{"compound": "Ba₂SnPbO₆", "space_group": "P4/mmm", "method": "vdW-DF-cx", "atomic volume [A^3/atom]": 15.3}
{"compound": "Cd₂SSe", "space_group": "P6̄m2", "method": "PBEsol", "atomic volume [A^3/atom]": 21.4}
{"compound": "Ba₂Hf₂SiCl₅", "space_group": "Immm", "method": "vdW-DF2", "remark": "doubtful: it relaxed to a cell whose proportions differ from the given one's by over 8%", "atomic volume [A^3/atom]": 29.4}
{"compound": "TiO₂", "space_group": "Fd3̄m", "system": "(001) plane strained biaxially by +2.4%", "method": "PBE", "calculated direct band gap [eV]": 3.214, "lab value": "unstrained TiO2 (anatase, I41/amd): smallest direct gap = 3.98 eV (experiment quoted from earlier work)"}
{"compound": "Ta₄WVC₆", "space_group": "P3m1", "system": "(0001) plane strained biaxially by -1.2%", "method": "PBE", "a-axis length [Å]": 3.091, "lattice constant c [Å]": 15.34, "density [g/cc]": 13.48, "nearest-neighbor distance averaged over all atoms [Å]": 2.184, "shortest V–neighbor distance in the first coordination shell [Å]": 2.130, "maximum first-shell bond length around vanadium [Å]": 2.142}
{"compound": "Zr6NiTe2", "space_group": "P-62m", "system": "+1.2% biaxial strain in the (0001) plane", "method": "RPBE", "atomic volume [A^3/atom]": 22.1}
{"compound": "Cd₅PbTe₆", "space_group": "C2/m", "method": "PBE", "atomic volume [A^3/atom]": 29.9}
{"compound": "Ge2NI", "system": "sheet", "method": "HSE06@PBE", "valence band maximum below the vacuum level [eV]": 5.50}
{"compound": "CrSb", "space_group": "Pnma", "system": "at a pressure of 10 GPa", "method": "PBE", "density of states N(E) averaged over approximately EF ± 0.2 eV [states/eV per atom]": 0.453, "degree of spin polarisation around EF [%]": -31.15, "largest on-site spin moment [μ_B]": 2.578, "enthalpy with the P63/mmc phase taken as zero [meV per atom]": -12.31, "lab value": "CrSb (B8_1 (NiAs type), P63/mmc) at ambient pressure: ordered moment = 2.7 μB (for Cr, given as 2S, below Neel point, neutron diffraction)"}
{"compound": "Ge₇Sn", "space_group": "Amm2", "method": "PBEsol", "remark": "doubtful", "density of states N(E) averaged over approximately EF ± 0.2 eV [states/eV per atom]": 0.043}
{"compound": "BaPb₃", "space_group": "R3̄m", "system": "(0001) plane strained biaxially by -2.25%", "method": "PBEsol", "atomic volume [A^3/atom]": 31.6}
{"compound": "Cs₂PbSnBr₆", "space_group": "P4/m", "method": "PBE0@PBE", "calculated energy gap [eV]": 2.30}
{"compound": "Tl4PbTe3", "space_group": "I4/mcm", "system": "+1.5% biaxial strain in the (001) plane", "method": "PBE0", "calculated energy gap [eV]": 1.26, "lab value": "unstrained Tl4PbTe3 (tetragonal, I4/mcm): band gap = 0.19 eV (single crystal, ellipsometry / UV-vis diffuse reflectance)"}
{"compound": "CrMnB₈", "space_group": "C2/m", "method": "PBEsol", "net magnetization [μ_B/atom]": 0.05}
{"compound": "Ti2InC", "space_group": "P63/mmc", "system": "+1.5% uniaxial strain along [11-20]", "method": "PBE", "calculated energy gap [eV]": 0.00, "lab value": "unstrained Ti2InC (P63/mmc): band gap = 0 eV (a metal, no gap)"}
{"compound": "CdSnO3", "space_group": "R32", "method": "LAK", "remark": "doubtful: it includes the strain energy of another functional's geometry", "enthalpy of formation [eV/atom]": -1.76}
{"compound": "Ba2Cd2BiAsF2", "space_group": "P4mm", "system": "+0.5% biaxial strain in the (001) plane", "method": "PBE", "hole eff. mass (directional harmonic avg.) [m₀]": 0.250, "strain energy [meV per atom]": 0.287, "half-trace of the in-plane stress tensor (compression negative) [GPa]": 0.349}
{"compound": "TiSnS", "space_group": "P3m1", "method": "PBE", "remark": "without LO-TO splitting", "maximum zone-center phonon frequency (no LO-TO splitting) [1/cm]": 362}
{"compound": "Nb₄MnSi", "space_group": "P4/mcc", "method": "PBE", "largest on-site spin moment [μ_B]": 1.250}
{"compound": "cristobalite-type BPO₄", "system": "+1% axial strain in the [100] direction", "method": "PBE+D3(BJ)", "atomic volume [A^3/atom]": 10.2, "lab value": "unstrained BPO4 (I-4): volume = 10.38 Å³/atom (diffraction)"}
{"compound": "PdNi3Si4", "space_group": "Pm", "method": "GFN1-xTB (tight binding)", "remark": "doubtful: it relaxed to a cell whose proportions differ from the given one's by over 8%", "modulus of rigidity (Hill average) [GPa]": 26.99, "VRH Young's modulus [GPa]": 74.33}
{"compound": "WMoTeSe3", "space_group": "P1", "system": "+1% uniaxial strain along [001]", "method": "r²SCAN+rVV10", "hole eff. mass (directional harmonic avg.) [m₀]": 0.989, "strain energy [meV per atom]": 1.143, "uniaxial stress (tension positive) [GPa]": 1.629}
{"compound": "moganite (SiO₂)", "method": "r2SCAN", "remark": "doubtful: it includes the strain energy of another functional's geometry", "enthalpy of formation [eV/atom]": -3.05, "lab value": "SiO2 (amorphous, vitreous): formation enthalpy = -903.49 kJ/mol (298 K)"}
{"compound": "LiMnAs", "space_group": "P4/nmm", "system": "+2% axial strain in the [110] direction", "method": "r2SCAN", "density of states N(E) averaged over approximately EF ± 0.2 eV [states/eV per atom]": 0.504, "degree of spin polarisation around EF [%]": -20.28, "largest on-site spin moment [μ_B]": 2.440, "lab value": "unstrained LiMnAs (tetragonal, antiferromagnetic, P4/nmm): ordered moment = 3.72 μB (for Mn, 1.6 K, neutron powder diffraction)"}